When unstrained WO3 (P21/c) is measured, the volume is 13.24 Å³/atom (diffraction).
Q: What does PET-OMat-S (machine-learned potential) give for WO3 (P-421m) (-2.25% biaxial strain in the (100) plane) (remark: doubtful)?
A: The volume is 13.7 Å³/atom.

Q: What does LDA give for TaAl2 (P6/mmm)?
A: The volume is 15.5 Å³/atom.

Q: What does PBEsol give for CoNiAgAl (Pmm2)?
A: The lowest optical phonon at the zone centre (negative if imaginary) is 99.19 cm⁻¹.

Task: estimate the r²SCAN result for Sc3VN4 (Cmmm).
Answer: density of states within about 0.2 eV of the Fermi level 0.258 states/eV per atom and spin polarisation near the Fermi level 63.19 %

Q: What does mBEEF give for K2CaSnO4 (P2/m)?
A: The volume is 15.3 Å³/atom.

Q: What does HISS give for NbW2B6 (R-3m)?
A: The bulk modulus is 341 GPa.

Task: estimate the PBEsol result for Pb2Ge7Si3 (P3m1) (remark: without LO-TO splitting).
Answer: highest zone-center phonon frequency 432 cm-1

Task: estimate the PBEsol result for NaLiCuPS4 (I-4).
Answer: volume 19.2 Å³/atom